Formula  Symmetry  Case  experimental value  Theory  Remark  Highest Γ-point phonon frequency [1/cm]
cubic Ga₃Lu  Pm3̄m, No. 221  -  -  PBEsol  without LO-TO splitting  185
tetragonal Zn₇S₅Se₂  I4̄m2, No. 119  -  -  PBE+D3  without LO-TO splitting  336
cubic TiCaLiH₆  F4̄3m, No. 216  -  -  PET-OMat-S (machine-learned potential)  without LO-TO splitting  1616
1T-TiSe2  P-3m1  -0.8% biaxial strain in the (0001) plane  -  rev-vdW-DF2  without LO-TO splitting  303
cubic LaSc₂  Fd3̄m, No. 227  -  -  AM05  without LO-TO splitting  168
trigonal In₂AuPd₂Ag  P3m1, No. 156  -  -  MACE-MPA-0 (machine-learned potential)  without LO-TO splitting  146
InOCl  -  two-dimensional crystal, biaxial in-plane strain ε = +2.4%  -  PBE  without LO-TO splitting  536
orthorhombic ordered SrZr₀.₅Ti₀.₅O₃  Amm2, No. 38  -  -  MACE-MPA-0 (machine-learned potential)  without LO-TO splitting  769
cubic InN  Pa3̄, No. 205  -  InN (F-43m): highest zone-centre phonon 457 cm⁻¹ (film, Raman scattering)  PBEsol  without LO-TO splitting  548
SnSi9  I-4  -  -  r2SCAN  without LO-TO splitting  504
WC-type NbN  -  -  -  PBEsol  without LO-TO splitting  548
CsCl-type ScMg  -  uniaxial strain ∥ [110]: +1%  -  PBEsol  without LO-TO splitting  267
BiSbSeTe₂  -  two-dimensional crystal  -  LDA  without LO-TO splitting  184
orthorhombic ordered Hf₀.₅Ti₀.₅O₂  Pmc2₁, No. 26  +1.5% biaxial (100) strain at constant perpendicular cell length  -  r2SCAN  without LO-TO splitting  958
GaAs  -  two-dimensional crystal  -  GFN1-xTB (tight binding)  without LO-TO splitting  282
SnAl2  P-3m1  -  -  PET-MAD-S 1.6 (machine-learned potential)  without LO-TO splitting  295